Computed values

LDA+U predicts that a sheet of α-V2O5 [Pmmn, #59] (2-layer slab) has an ionisation energy of 9.04 eV.
r2SCAN predicts that the (110) surface of NiCuAl [I4mm, #107] (12.3 Å thin film) has a vacuum work function of 4.84 eV.
PBEsol predicts that the (110) surface of B2 NiAl [Pm-3m, #221] (8.1 Å thin film) has an average DOS within approximately ±0.2 eV of the Fermi level of 0.494 states/eV per atom.
PBEsol predicts that Sr2ZrTiO6 [I4/m, #87] (remark: doubtful: it includes the strain energy of another functional's geometry) has a formation energy per atom of -3.29 eV/atom.
r2SCAN predicts that a neutral O vacancy (site 3 of 3) in a sheet of H2Al2SO3 (32-atom cell, from the pure elements) (remark: doubtful: it includes the strain energy of another functional's geometry) has an E_f of 4.53 eV.
LDA predicts that WMoTe4 [Pmn21, #31] (remark: doubtful: it includes the strain energy of another functional's geometry) has a formation energy per atom of -0.19 eV/atom.
PBEsol predicts that Fe3Co [Cmmm, #65] has a magnetic moment of 2.22 μ_B/atom. In experiments on Fe0.75Co0.25 (alloy, Im-3m), the saturation moment per atom is 2.45 μB (magnetization).
PBEsol predicts that the (100) surface of InGaAs2 [C2, #5] (21.1 Å thin film) has an E_vac − E_CBM of 4.44 eV.
PBE predicts that a neutral Y-on-Mg antisite (YMg) in MgY2Te4 [P-6m2, #187] (supercell of 28 atoms) has a highest spin magnetic moment among all atomic sites of 0.108 μ_B.
r2SCAN gives YLuB4C4 [P4/m, #83] an a-axis lattice constant of 5.318 Å and a c-axis length of 3.519 Å.
PBEsol gives a Mg atom occupying a Li lattice site (MgLi) in LiZnN [F-43m, #216] (1 of 16 replaced) an a-axis lattice constant of 4.893 Å, an avg. dopant–NN distance (4 neighbors) of 2.101 Å and a per-atom volume change ΔV/V_0 of 2.591 %.
r2SCAN gives a Mg atom occupying an In lattice site (MgIn) (next to 1 As and 3 Sb) in In2AlAsSb2 [P3m1, #156] (biaxially strained by +2% in the ordered crystal's own (0001) plane, 1 out of 8) (remark: doubtful: it includes the strain energy of another functional's geometry) a substitution energy E_sub of 0.20 eV.
PW91 predicts that a Bi atom occupying a Se lattice site (BiSe) (next to 3 Sn) in TiSnSe4 [P-3m1, #164] (25% Bi doping) has an average DOS within approximately ±0.4 eV of the Fermi level of 0.455 states/eV per atom.
PBE+D3(BJ) gives a sheet of W2Mo2S5Te3 [Cm] (2 layers) (remark: doubtful) an E_vac − E_CBM of 3.47 eV.
rev-vdW-DF2 predicts that the (11-20) surface of TaW2N3 [P-6m2] (4.4 Å film) (remark: doubtful: it includes the strain energy of another functional's geometry) has a surface energy γ of 2.68 J/m2.
PET-OMat-S (machine-learned potential) predicts that the (001) surface of orthorhombic BaBr2 (4.9 Å thin film) (remark: doubtful) has a surface energy γ of 0.07 J/m2.
HSE06 gives a neutral In-on-P antisite (InP) (next to 2 Al, 1 Ga and 1 In) in InGaAlP3 [Cm, #8] ((100) biaxial strain ε = +1.6% (indexed on the ordered crystal's axes), 36 atoms per cell) a calculated gap between the highest occupied and lowest unoccupied levels of 0.000 eV and a highest spin magnetic moment among all atomic sites of 0.353 μ_B.
PBEsol gives ZrN [P63/mmc] an average DOS within approximately ±0.2 eV of the Fermi level of 0.256 states/eV per atom.
PBE gives HfTiN2 [P4/mmm] (remark: doubtful: it includes the strain energy of another functional's geometry) a formation energy per atom of -1.83 eV/atom.
PBE+D3 predicts that the (0001) surface of alpha-quartz GeO2 (9.5 Å thin film) has a surface energy γ of 0.97 J/m2.
mBJ gives a S atom occupying a Cl lattice site (SCl) in zhangpeishanite (BaFCl) (1 of 8 replaced) (remark: doubtful) a calculated maximum bandgap in the neighbourhood of the Fermi energy of 3.766 eV.
PBE predicts that Ni12AlGeSi2 [I4/mmm, #139] (remark: doubtful) has an average DOS within approximately ±0.4 eV of the Fermi level of 0.648 states/eV per atom.
HSE06@PBE predicts that the (001) surface of rutile-type ZrO2 [P42/mnm] (4.9 Å film) has a calculated E_g of 4.36 eV. Measurements on bulk ZrO2 (phase not stated) find a band gap of 5.8 eV.
PBEsol gives a neutral O monovacancy (VO) (2-fold site) in Ag2O3 [Fdd2, #43] (supercell of 30 atoms, under oxygen-rich conditions) an E_f of 0.55 eV.